DFT results

When tetragonal Fe4Pt6CoNi in No. 123 (at a pressure of 4 GPa) is calculated with DFT (r2SCAN), the volume per atom is 13.4 Å³ per atom. We ran rev-vdW-DF2 on trigonal TiZr2Se3Te3 in No. 156 and found that its formation energy per atom is -1.03 eV per atom. When monoclinic C5FeO5 in No. 15 (at a pressure of 1 GPa) is calculated with rVV10, the volume per atom is 14.1 Å³ per atom. In experiments on C5FeO5 (C2/c) at ambient pressure, the volume is 16.01 Å³/atom (diffraction). We ran PET-MAD-S 1.6 (machine-learned potential) on trigonal RbLiPbF6 in No. 149 (remark: without LO-TO splitting) and found that its maximum zone-center phonon frequency (no LO-TO splitting) is 512 cm^-1. When trigonal RbLiGeF6 in No. 149 is calculated with BEEF-vdW, the bulk modulus K is 27 GPa. When GaAl3P2As2 in C2 is calculated with DFT (r2SCAN), the volume per atom is 21.6 Å³ per atom. When orthorhombic TaIrSi in No. 62 is calculated with BLYP, the density of states N(E) averaged over approximately EF ± 0.4 eV is 0.322 states/eV per atom. When monoclinic Fe2Pd8Pt in No. 12 is calculated with MACE-MPA-0 (machine-learned potential), the lowest ω_opt(Γ) (< 0 if imaginary) is 91.23 cm^-1. We ran v2-sregTM on cubic MnRhCoGe in No. 216 (uniaxially strained by +2% along [111]) and found that its density of states N(E) averaged over approximately EF ± 0.2 eV is 0.260 states/eV per atom, its mean magnitude of the group velocity on the Fermi surface is 6.314 10⁵ m/s, its degree of spin polarisation around EF is 93.62 % and its maximum site-projected spin moment is 3.361 Bohr magnetons. When monoclinic Pb3SnTe4 in No. 12 is calculated with MS2 (remark: doubtful), the hole effective mass (harmonic mean over directions) is 0.098 m_0. When FeCo4Ni in P6/mmm is calculated with DFT (PBEsol), the single-crystal elastic constant C11 is 398.2 GPa, the single-crystal elastic constant C12 is 172.8 GPa, the single-crystal elastic constant C13 is 116.5 GPa, the single-crystal elastic constant C33 is 431.1 GPa, the single-crystal elastic constant C44 is 47.64 GPa and the Poisson's ratio (Hill) is 0.331. We ran r2SCAN+D3(BJ) on triclinic HfZr2S5Te in No. 1 (under biaxial strain of -1% in the (001) plane) (remark: doubtful) and found that its me* is 0.57 m_0. We ran DD-RSH-CAM on monoclinic C3H9Br2IS in No. 15 (at a pressure of 4 GPa) and found that its computed bandgap energy is 4.44 eV. When tetragonal TiTa7 in No. 123 (uniaxially strained by +2% along [001]) is calculated with MS-PBEl, the density of states N(E) averaged over approximately EF ± 0.2 eV is 1.552 states/eV per atom. We ran HSE06+BSE on BaSrO2 in P-3m1 and found that its n(589 nm) with excitonic effects is 2.168. We ran DFT (PBEsol) on orthorhombic MoCu3S4 in No. 44 and found that its formation energy per atom is -0.32 eV per atom. We ran DFT (r2SCAN) on hexagonal Ru7Ir in No. 187 and found that its density of states N(E) averaged over approximately EF ± 0.2 eV is 0.747 states/eV per atom. When SrPdBr6 in R-3 is calculated with MS0, the formation energy per atom is -1.07 eV per atom. When orthorhombic B4BiAsSb2 in No. 38 (under biaxial strain of +0.8% in the (001) plane) is calculated with hybrid DFT (HSE06), the strong-absorption onset (α = 10 μm⁻¹) is 3.203 eV, the R at 589 nm is 29.72 %, the n at 589 nm is 3.397, the k (589 nm) is 0.032, the n at 193 nm is 2.365 and the k (193 nm) is 3.161. We ran GW (G0W0 from r2SCAN) on monoclinic Cd3Zn3TeS3Se2 in No. 8 and found that its computed direct band gap is 1.932 eV. We ran DFT (r2SCAN) on tetragonal Sc2PtAl4Ge2 in No. 139 and found that its formation energy per atom is -0.75 eV per atom. We ran MS1 on tetragonal Na2Zn2BiAs in No. 115 and found that its computed bandgap energy is 0.00 eV. We ran hybrid DFT (HSE06) on triclinic YGaI2Cl2 in No. 2 (ε_biax = +2% in the (001) plane, all other strains zero) and found that its me* is 1.19 m_0. When tetragonal MnPt5Sb in No. 123 (keeping the MnCu5Sb lattice) is calculated with DFT (r2SCAN), the computed bandgap energy is 0.00 eV. We ran rVV10 on carbon dioxide-III (at a pressure of 2 GPa) and found that its me* is 0.74 m_0. We ran DFT-LDA on BeCaO2 in I-42d (+1.5% biaxial strain in the (001) plane) and found that its computed direct band gap is 4.512 eV. When monoclinic C18H16O4S2 in No. 14 (at a pressure of 2 GPa) is calculated with HSE06+D3, the computed direct band gap is 3.468 eV and the hole effective mass (harmonic mean over directions) is 2.653 m_0. We ran PET-OMat-S (machine-learned potential) on monoclinic MgPb3S4 in No. 12 (remark: without LO-TO splitting) and found that its maximum zone-center phonon frequency (no LO-TO splitting) is 249 cm^-1. When wolframite-type InVO4 in P2/c (+2.4% biaxial strain in the (001) plane, other dimensions held) is calculated with DFT (PBEsol), the hole effective mass (harmonic mean over directions) is 1.268 m_0, the strain energy is 13.33 meV atom⁻¹ and the average in-plane normal stress (+ tensile, − compressive) is 8.049 GPa. When Pd3Sb in Pm-3m (on the lattice of Ni3Sb) is calculated with DFT (r2SCAN), the bulk modulus K is 548 GPa. We ran rev-vdW-DF2 on In2Zn2O5 in P-3m1 (remark: without LO-TO splitting) and found that its maximum zone-center phonon frequency (no LO-TO splitting) is 504 cm^-1. We ran mBEEF on Au2CuGa in P4/mmm and found that its volume per atom is 15.1 Å³ per atom.